{"formula": "monoclinic Rh₅PtNi₂", "sg": "Cm", "xc": "DFT-PBEsol", "N(E) within ~0.4 eV of EF [states/eV per atom]": 1.533, "spin polarisation near the Fermi level [%]": -7.86, "maximum site-projected spin moment [μ_B]": 0.679}
{"formula": "trigonal CeAl₂Ge₂", "sg": "P-3m1", "case": "(11-20) surface plane, film 8.5 angstroms in thickness", "xc": "optB86b-vdW+SOC", "vacuum work function [eV]": 3.93}
{"formula": "trigonal Ga₇AlSe₆S₂", "sg": "P3m1", "case": "Te_S center (next to 3 Ga), sublattice concentration 1/6", "xc": "r²SCAN+D4", "substitution energy E_sub [eV]": 0.80}
{"formula": "rhombohedral Nb₂CuAl₃", "sg": "R-3m", "case": "Pb_Al center, sublattice concentration 1/12", "xc": "r²SCAN-L", "theoretical occupied-unoccupied gap [eV]": 0.000}
{"formula": "TiW2NbSe8", "sg": "P-6m2", "case": "In substituting for W, 25% In", "xc": "r²SCAN+rVV10", "N(E) within ~0.4 eV of EF [states/eV per atom]": 0.384}
{"formula": "monoclinic Sn₄Ge₂S₃Te₃", "sg": "Pm", "case": "Sb_Te center (next to 6 Sn), sublattice concentration 1/6", "xc": "r²SCAN+SOC", "substitution energy E_sub [eV]": 0.65}
{"formula": "Mn2Ga", "sg": "I4/mmm", "xc": "MACE-MPA-0 (machine-learned potential)", "average volume per atom [A^3/atom]": 12.1}
{"formula": "Mg2NF", "sg": "Fd-3m", "observed": "Mg2NF (I41/amd): volume 11.00 Å³/atom (diffraction)", "xc": "DFT-PBEsol", "average volume per atom [A^3/atom]": 11.0}